Calculated properties

Compound; Space group; Case; Method; Computed band gap Eg [eV]; expt.
Ca₄HgO₅; No. 87; -; HSE06; 2.38; -
InPO2S2; P1; on the lattice of GaPO2S2; LDA; 2.15; -
Cu₂AlBSe₄; No. 82; -; B3LYP; 2.97; -
Cd6HgTe7; R3m; -; HSE06; 1.08; -
Sn₃PbF₄Br₄; No. 8; -; r²SCAN+rVV10; 2.67; -
MnP-type PtGe; Pnma; -; r2SCAN; 0.00; band gap = 0 eV (B31, a metal, no gap)
Hf2TiN2; C2/m; -; PBEsol; 0.00; -
Zr₂SSeTe₂; No. 156; -0.8% uniaxial strain along [11-20]; HSE12s+SOC; 0.00; -
ZrAl₂Si; No. 139; -; HISS+SOC; 0.00; -
Cs2K2ZnAs2; R-3m; on the lattice of Cs2K2ZnSb2; HSE06; 0.90; -
BaSrCa₂Au₄Zn₄; No. 12; -; HSE06; 0.00; -
AgZnAsO4; I-4; -; HSE06; 2.79; -
GaAl₂BN₄; No. 121; -1% biaxial strain in the (001) plane; vdW-DF-C09; 3.16; -
BaSiP₂O₈; No. 12; -; HSE06; 7.40; -
AgIn₂AsS₂; No. 119; -; evGW0@r²SCAN; 0.62; -
Mg₃Y₆Cu₂Ni; No. 65; +1% biaxial strain in the (010) plane, other dimensions held; HSE06; 0.00; -
MgZn2Hg3Se4Te2; Cm; -; PBEsol; 0.22; -
NbMoSe₃Te; No. 156; -2% biaxial strain in the (0001) plane; r2SCAN; 0.00; -
Ta2Ti2GeSi; P4mm; on the lattice of Ta2V2GeSi; HSEsol; 0.00; -
MgPb₂SnSe₄; No. 12; -; M06-HF; 4.70; -
MgCd₃Zn₃S₇; No. 160; on the lattice of MgCd3Zn3Se7; PBEsol; 1.07; -
Sc₂InN₃; No. 139; +0.75% biaxial strain in the (001) plane; evGW0@PBEsol; 1.75; -
Hg₂BeSSe₂; No. 156; -; HISS; 0.82; -
LaIrIn₅; No. 123; -; HISS+SOC; 0.00; -
GeBi₄Te₇; No. 164; -1% biaxial strain in the (0001) plane; GLLB-SC; 1.14; unstrained GeBi4Te7 (P-3m1): band gap = 0.21 eV (powder, temperature dependence of resistivity in the intrinsic region)
Ti₃VC₂Sn₂; No. 156; -; HSE06; 0.00; -
Ag₂CdGeTe₂Se₂; No. 5; -; PBE0; 1.34; -
wurtzite BeO; P63mc; -; LDA; 7.62; band gap = 10.5 eV (wurtzite, approximate value)
Ca₄PSbBr₂; No. 10; -; HSE06; 1.66; -
B20 CoSi; -; +2.4% uniaxial strain along [110], other dimensions held; HSE12s; 0.00; -
RbCs₂TeF; No. 123; -; r2SCAN; 2.42; -
In₂AlAs₂Sb; No. 44; -; HSE06; 0.65; -